Calculated properties

PBEsol predicts that orthorhombic BeSiN2 in Pna21, #33 (under biaxial strain of -0.8% in the (001) plane) has an atomic volume of 8 Å3/atom. Measurements on unstrained BeSiN2 (Pna21) find a volume of 8.36 Å³/atom (diffraction).

vdW-DF-cx gives Ti3Sn in Pm-3m, #221 (uniaxially strained by -0.5% along [111]) an atomic volume of 17 Å3/atom.

LDA predicts that TaRuNiAl in F-43m, #216 has an atomic volume of 14 Å3/atom.

r²SCAN+rVV10+SOC predicts that Zr2Zn2Sn in Cmmm, #65 has an atomic volume of 19 Å3/atom.

r2SCAN gives RbNa2TaSe4 in I-42m, #121 (2 GPa) an atomic volume of 29 Å3/atom.

r2SCAN predicts that CaSnP2O8 in C2/m has an atomic volume of 13 Å3/atom.

SevenNet-0 (machine-learned potential) gives Ga4PAsSb2 in Amm2, #38 an atomic volume of 26 Å3/atom.

PBEsol gives ZrGaTl2 in I4/mmm, #139 an atomic volume of 21 Å3/atom.

PET-OMat-S+D3(BJ) (machine-learned potential) predicts that As3PS6 in Pm (remark: doubtful: it relaxed to a cell whose proportions differ from the given one's by over 8%) has an atomic volume of 20 Å3/atom.

rev-vdW-DF2 gives 3R-MoSSe in R3m (-0.75% biaxial strain in the (0001) plane) an atomic volume of 19 Å3/atom.

PBEsol gives CoMg in Pm-3m, #221 an atomic volume of 13 Å3/atom. As measured, CoMg (Fd-3m) has a volume of 15.57 Å³/atom (diffraction).

r²SCAN+D3(BJ) gives NO2 in P-1, #2 (remark: doubtful: two programs disagree under rVV10) an atomic volume of 13 Å3/atom. Measurements on NO2 (P21/c) find a volume of 13.54 Å³/atom (228 K, diffraction).

MS-B86bl predicts that InAl2P3 in I-4m2, #119 (under biaxial strain of +1% in the (001) plane) has an atomic volume of 23 Å3/atom.

r2SCAN predicts that TaMo4N5 in Amm2 has an atomic volume of 10 Å3/atom.

r2SCAN gives Mg2Y2Cu2As3P in Cm, #8 an atomic volume of 20 Å3/atom.

GFN1-xTB (tight binding) predicts that InGa3As4 in P-4m2, #115 has an atomic volume of 24 Å3/atom.

vdW-DF2 gives As2Se3 in P-3m1 (at 1 GPa) an atomic volume of 26 Å3/atom. Experimentally, As2Se3 (P21/c) at ambient pressure has a volume of 25.62 Å³/atom (diffraction).

r2SCAN gives Pb4S2SeTe in P4mm, #99 an atomic volume of 30 Å3/atom.

MS2 predicts that NaBeBi in P63/mmc, #194 has an atomic volume of 24 Å3/atom.

MACE-MPA-0 (machine-learned potential) predicts that Gd3GaC in Pm-3m, #221 has an atomic volume of 24 Å3/atom.

r²SCAN+SOC predicts that TiTaCo2Si2 in Amm2, #38 has an atomic volume of 13 Å3/atom.

PET-OMAD-S (machine-learned potential) predicts that Pb4S3Se in R3m (remark: doubtful: the cells may differ in a second way, such as a distortion that only some of them made, so their differences needn't come from the stated change) has an atomic volume of 27 Å3/atom.

SG4 predicts that CuInGa4Te8 in P-42m has an atomic volume of 30 Å3/atom.

MACE-MPA-0 (machine-learned potential) predicts that MgZn3Se3Te in Cm, #8 has an atomic volume of 26 Å3/atom.

r²SCAN+D3(BJ) gives V2B3 in Cmcm, #63 an atomic volume of 8 Å3/atom. When it is measured, the volume is 8.41 Å³/atom (diffraction).

MACE-MPA-0 (machine-learned potential) gives SrZn2GaSi in I4mm, #107 an atomic volume of 20 Å3/atom.

SevenNet-l3i5 (machine-learned potential) predicts that GaInBi2 in R3m has an atomic volume of 37 Å3/atom.

PET-MAD-S 1.6 (machine-learned potential) predicts that PdPtSb in F-43m has an atomic volume of 20 Å3/atom.

r2SCAN predicts that Ta2VCo2Cu in C2/m, #12 has an atomic volume of 13 Å3/atom.

PBEsol gives Cs2Li4PSb in Pmm2, #25 an atomic volume of 28 Å3/atom.

r2SCAN gives MgFeNi2C in P4/mmm, #123 (uniaxially strained by -0.5% along [100]) (remark: doubtful) an atomic volume of 11 Å3/atom.

MACE-MPA-0 (machine-learned potential) predicts that InAl2PAs2 in Imm2, #44 has an atomic volume of 24 Å3/atom.